With r2SCAN, we obtain for FeRuSrO6 (space group P-31c) (-3% biaxial strain in the (0001) plane) a net moment of 0.7 μB/atom.
Calculations on NiPd3Fe3Mn (space group Pmm2) (at 4 GPa) with PBEsol yield a net moment of 1.7 μB/atom.
Calculations on MnS2 (space group P-3m1) with LDA yield a net moment of 0.7 μB/atom.
Calculations on Ni13Pd2 (space group P-1) (on the lattice of Pd2Cu13) with PBEsol yield a net moment of 0.6 μB/atom.
Calculations on double perovskite MoFePb2O6 (on the lattice of Ba2FeMoO6) with HSE06 (remark: doubtful) yield a net moment of 0.4 μB/atom.
Calculations on ZnIr2Fe (space group P4/mmm) (+3% biaxial strain in the (001) plane, other dimensions held) with PBEsol yield a net moment of 0.0 μB/atom.
Calculations on full-Heusler GaMnCo2 (+3.6% biaxial strain in the (001) plane) with PBEsol yield a net moment of 1.0 μB/atom. As measured, unstrained GaMnCo2 (L21 full Heusler, Fm-3m) has a saturation moment per atom of 1 μB (single crystal, SQUID magnetometry).
Calculations on AlGaCo2Mn2Ti2 (space group P-4m2) with HSE06 yield a net moment of 1.2 μB/atom.
With BLYP+SOC, we obtain for CoCdF5 (space group Immm) (spins ferromagnetic) a net moment of 0.5 μB/atom.
Calculations on Ba4NiAgO8 (space group Cmmm) (-2% uniaxial strain along [100]) with PBEsol yield a net moment of 0.0 μB/atom.
With r2SCAN+rVV10, we obtain for GaCoSc2 (space group P4/mmm) a net moment of 0.2 μB/atom.
With HSE06, we obtain for FeLa2MgO6 (space group C2/m) (at 4 GPa) a net moment of 0.2 μB/atom.